Experimentally, SbI3Cl8 (P-1) has a volume of 31.29 Å³/atom (diffraction). According to PBE+D3, SbI₃Cl₈ in P1̄ has a mean atomic volume of 33.2 Å3/atom.
According to PET-OMAD-S (machine-learned potential), AgAu in P6̄m2 has an energy relative to the CuPt-type phase of 5.52 meV per atom.
According to MACE-MPA-0 (machine-learned potential), Zr₃SrBa₂O₉ in Cmmm has a formation energy from the elements of -3.37 eV atom⁻¹.
According to rVV10, SnSe (tin selenide) in Cmcm ([100] axis strained uniaxially by -1%) has an electron effective mass of 0.23 m0.
Experiment gives LaScO3 (Pnma) at ambient pressure a band gap of 6.0 eV (onset of optical conductivity). According to GW (G0W0@PBE), LaScO₃ (lanthanum scandate) in P3m1 (P = 3 GPa) (remark: doubtful: the step to a band edge, which was taken from another method's bands, may not hold here) has a computed bandgap energy of 5.45 eV.
Measurements on Hg2Sr (P6/mmm) find a volume of 27.13 Å³/atom (diffraction). According to DFT (PBEsol), Hg₂Sr in P6/mmm has a mean atomic volume of 27.8 Å3/atom.
At the DFT (PBEsol) level, a sheet of GeBiSbTe4 (+1% biaxial strain in its plane) (remark: doubtful) shows a conduction band minimum below the vacuum level of 4.97 eV.
Experiment gives ReMnSr2O6 (double perovskite, P21/c) a saturation moment per atom of 0.28 μB (4.2 K, at 5 T). At the DFT (PBE) level, ReMnSr₂O₆ in Fm3̄m (remark: doubtful) shows a net spin moment of 0.13 μB per atom.
According to PET-MAD-S 1.6 (machine-learned potential), Ca₂N (dicalcium nitride) in R3̄m has a formation energy from the elements of -0.90 eV atom⁻¹.
At the r2SCAN meta-GGA level, AuScGe in P6₃mc (P = 10 GPa) (remark: doubtful) shows a density of states N(E) averaged over approximately E_F ± 0.2 eV of 0.145 states/eV per atom.
According to DFT (PBE), YPtBi (yttrium platinum bismuthide) in F4̄3m has a formation energy from the elements of -1.05 eV atom⁻¹.
At the SCAN level, Ti₄Si₃C in Fmmm (remark: doubtful: it includes the strain energy of another functional's geometry) shows a formation energy from the elements of -0.15 eV atom⁻¹.
At the DFT (PBEsol) level, HgZnTe2 in R3m shows a minimum optical phonon frequency ω_min at the Γ point (imaginary modes negative) of 27.36 cm-1.
At the MACE-MPA-0 (machine-learned potential) level, ordered Mg₀.₅Zn₀.₅O in P3m1 (sheared by +4.5% between the [11̄00] and [112̄0] axes) (remark: without LO-TO splitting) shows a highest Γ-point phonon frequency of 506 cm-1.
According to B3LYP, ordered ScGa₀.₅Al₀.₅O₃ in Cm has a computed bandgap energy of 4.85 eV.
In the lab, unstrained H4NF (solid, P63mc) shows a refractive index of 1.312 (extrapolated to infinite wavelength). At the DFT (PBE) level, wurtzite H₄NF (sheared by +4.5% between the [11̄00] and [0001] axes) shows a minimum optical phonon frequency ω_min at the Γ point (imaginary modes negative) of 60.55 cm-1, a direction-averaged optical dielectric constant of 1.780 and a zero-frequency electronic refractive index (directional average) of 1.334.